| Compound | lab value | Theory | Calculated smallest valence-to-conduction band separation at the same k-point [eV] |
|---|---|---|---|
| perovskite NaOsO3 | band gap 0.1 eV (extrapolated to 0 K, by optical conductivity) | HSE06 | 1.75 |